Calculations on tetragonal TlSe with OFR2 yield a P-wave velocity of 2.37 km s⁻¹, a shear wave velocity of 1.27 km s⁻¹ and a T_Debye of 138 K. As measured, it has a Debye temperature of 180 K (tetragonal).
Calculations on Nb₃Se₅Cl₇ (space group #11) with r2SCAN0 yield a cell length a of 8.163 Å, a lattice parameter b of 12.647 Å, a c lattice constant of 8.283 Å and a crystallographic angle β of 108.45 degrees.
Calculations on VAgK₂S₄ (space group #70) (lattice parameters and atomic positions from r2SCAN+rVV10) with DD-RSH-CAM with spin-orbit coupling yield a calculated Eg (direct) of 3.47 eV.
Calculations on 1T-VSe2 (space group P-3m1) with revTPSS yield a μ_spin(V) of 0.69 μ_B.
Calculations on cubic La₂O₃ (space group #206) with PBE0 yield a calculated bandgap of 5.7 eV. Experimentally, La2O3 (C-form, Ia-3) has an optical gap of 5.6 eV (film, onset of strong absorption, UV absorption edge).
Calculations on MnP-type NiSi with PBE0 yield an enthalpy of formation of -0.5 eV atom⁻¹. When it is measured, the formation enthalpy is -20.5 kcal/mol (298 K, listed as formation energy).
With revPBE+D3, we obtain for AlO₂H (space group #31) an enthalpy of formation of -2.2 eV atom⁻¹. In experiments on Al2O3(H2O) (boehmite, Cmcm), the formation enthalpy is -1980.7 kJ/mol (298 K).
With r2SCANh, we obtain for Cr (space group Im-3m) an elastic tensor component C33 of 272 GPa, an elastic tensor component C44 of 112 GPa and an elastic tensor component C66 of 112 GPa. Experimentally, it has a C44 of 99 GPa (bcc, 298 K).
Calculations on Fe2Ge3 (space group P-4c2) with GGA-PBEsol yield an enthalpy of formation of -0.2 eV atom⁻¹.
With r2SCANh, we obtain for tetragonal BaO₂ a high-frequency dielectric constant of 3.25.
With HSE06+D3, we obtain for η-Ni₃Ti an aggregate shear modulus of 124 GPa, a polycrystalline Young's modulus E of 318 GPa, an orientation-averaged Poisson's ratio of 0.280, an elastic tensor component C11 of 422 GPa, an elastic tensor component C12 of 159 GPa and an elastic tensor component C13 of 138 GPa.
Calculations on tetragonal TlInSe2 (space group I4/mcm) with r2SCANh yield a calculated Eg (direct) of 1.45 eV. In the lab, TlInSe2 (I4/mcm) shows a smallest direct gap of 1.36 eV (TlSe type, single crystal, forbidden direct transition, extrapolated to zero pressure, optical absorption).
With GGA-PBE, we obtain for orthorhombic CoP a net magnetization of 0.0 Bohr magnetons per atom.
With revPBE+D3, we obtain for rock-salt BaO (space group Fm-3m) (remark: without LO-TO splitting) a highest Γ-point phonon frequency of 88 1/cm. In the lab, BaO (Fm-3m) shows a highest zone-centre phonon of 146 cm⁻¹ (infrared TO mode).
With PBE0, we obtain for orthorhombic Ta₃N₅ a highest Γ-point phonon frequency including LO-TO splitting of 982 1/cm.
Calculations on CrNaSi₂O₆ (space group #15) with HSEsol yield a calculated Eg (direct) of 4.93 eV.
With vdW-DF3-opt2, we obtain for TiAu2 (space group I4/mmm) a μ_spin(Ti) of 0.40 μ_B.
Calculations on CrF₃ (space group #167) with OFR2 yield a cell length a of 4.893 Å and a c lattice constant of 13.208 Å. Experimentally, CrF3 (R-3c) has a = 4.986, c = 13.214 Å (time-of-flight neutron powder diffraction).
Calculations on beta-Ga2Se3 (space group Cc) with MS2 yield a cell length a of 6.725 Å, a lattice parameter b of 11.801 Å, a c lattice constant of 6.684 Å and a crystallographic angle β of 108.66 degrees. Measurements on Ga2Se3 (Cc) find a = 6.66 Å (diffraction structure determination, on the paper's own axes).
With revPBE+D3, we obtain for AuSrSi₃ (space group #107) a V/N of 19 A^3/atom.
With vdW-DF2, we obtain for Fe₂B₂O₅ (space group #2) a V/N of 11 A^3/atom.
With rVV10, we obtain for α-quartz GeO₂ (space group #152) a calculated Eg (direct) of 2.88 eV. Measurements on GeO2 (P3121) find a band gap of 6.6 eV (hexagonal, quartz type).
With MS2, we obtain for SmRh2 (space group Fd-3m) (remark: 4f moments left out) a net magnetization of 0.0 Bohr magnetons per atom. Measurements on SmRh2 (Fd-3m) find a saturation moment per atom of 0.11 μB (polycrystal, 2 K, vibrating sample magnetometry at 5 T).
Calculations on BaV₂O₆·H₂O (space group #19) with B3LYP, Reuss's bound, as under hydrostatic pressure (remark: it relaxed far from the starting structure) yield a B0 of 16 GPa.
Calculations on AlLiO₂ (space group #92) with B3LYP yield a cell length a of 5.201 Å and a c lattice constant of 6.243 Å. Experiment gives it a = 5.169, c = 6.268 Å (γ, tetragonal).
With revPBE, we obtain for filled skutterudite Ru₄EuSb₁₂ a P-wave velocity of 4.28 km s⁻¹, a shear wave velocity of 2.34 km s⁻¹ and a T_Debye of 264 K. In experiments on it, the Debye temperature is 262 K (filled skutterudite, single crystal, calorimetric, fitted together with an Einstein mode).
Calculations on 1T-NiTe2 (space group P-3m1) with revPBE+D3 (remark: D3 may have made this false) yield a μ_spin(Ni) of 0.00 μ_B.
Calculations on chalcopyrite FeCuS₂ with LDA (remark: the same as without the splitting, since it is a metal in LDA) yield a highest Γ-point phonon frequency including LO-TO splitting of 427 1/cm.
Calculations on C14 Laves phase Cr₂Ti with BLYP yield a V/N of 14 A^3/atom. In the lab, it shows a volume of 14.05 Å³/atom (diffraction).
With LDA, we obtain for wurtzite BeO (space group P63mc) (remark: of the electrons alone, at long wavelengths) a refraction index of 1.76 and a birefringence magnitude of 0.0183. Experimentally, it has a refractive index of 1.719 (hexagonal, 293 K) and a size of the birefringence of 0.014 (single crystal).
With vdW-DF2, we obtain for lacunar spinel Nb₄GaS₈ a μ_spin(Nb) of 0.00 μ_B.
Calculations on Mo₃Zn₂O₈ (space group #186) with r2SCANh yield a calculated bandgap of 2.7 eV. Experiment gives it a band gap of 1.9 eV.